With MACE-MPA-0 (machine-learned potential), we obtain for rhombohedral Sc<sub>2</sub>Hf<sub>3</sub>C<sub>4</sub>B (R3m) a bulk modulus B<sub>0</sub> of 186 GPa.

With Stillinger-Weber (force field), we obtain for trigonal ordered HgSe<sub>0.75</sub>Te<sub>0.25</sub> (P3m1) a bulk modulus B<sub>0</sub> of 48 GPa.

Experiment gives CuGaS2 (I-42d) a bulk modulus of 96 GPa. With PET-OMAD-S (machine-learned potential), we obtain for trigonal CuGaS<sub>2</sub> (P3m1) a bulk modulus B<sub>0</sub> of 77 GPa.

With PET-OMat-S (machine-learned potential), we obtain for FePtPdNi (Pmmm) a bulk modulus B<sub>0</sub> of 141 GPa.